crystal, symmetry, system, theory, remark, result, measured
NiSO4·H2O, C2/c, -, LDA, -, m_spin(Ni) 1.52 Bohr magnetons, -
AlNb4C3, P63/mmc, -, rVV10, -, E_f -0.51 eV/atom, -
lillianite (Bi2Pb3S6), -, -, revTPSS, -, elastic tensor component C33 91.6 GPa; elastic tensor component C44 10.8 GPa; elastic tensor component C66 38.8 GPa, -
AlCaSiN3, Cc, r2SCAN-optimized structure, HSE06, -, calculated electronic band gap 4.74 eV, "AlCaSiN3 (orthorhombic, Cmc21): band gap = 4.91 eV"
chalcopyrite ZnGeP2, I-42d, -, r2SCAN, -, E_f -0.29 eV/atom, formation enthalpy = -96.7 kJ/mol
Ga2CaO4, Pna21, -, r²SCANh, -, E_f -2.48 eV/atom, -
CdYCsSe3, Cmcm, structure relaxed with r2SCAN+rVV10, GLLB-SC, -, calculated electronic band gap 3.81 eV, "optical gap = 2.54 eV (for light along the 11.1 Å axis, at an unstated temperature, by optical absorption, on a single crystal)"
PbTlI3, Cmcm, structure relaxed with r2SCAN+rVV10, QSGW with the vertex, -, "calculated smallest direct band-gap energy Eg,dir 3.61 eV", band gap = 2.25 eV (single crystal)
GaSm4SbS9, Aea2, -, HSEsol, -, E_f -1.78 eV/atom, -
rock-salt AgBr, Fm-3m, -, PBE+D3, -, static relative permittivity 13.0, static permittivity = 12.4 (bromirite)
CuCrO2, R-3m, -, rev-vdW-DF2, without LO-TO splitting, ω_max(Γ) 667 cm⁻¹, "highest zone-centre phonon = 702.7 cm⁻¹ (3-layer polytype, powder, Raman)"
ZnCr2O4, Fd-3m, -, LDA, -, m_spin(Cr) 2.20 Bohr magnetons, -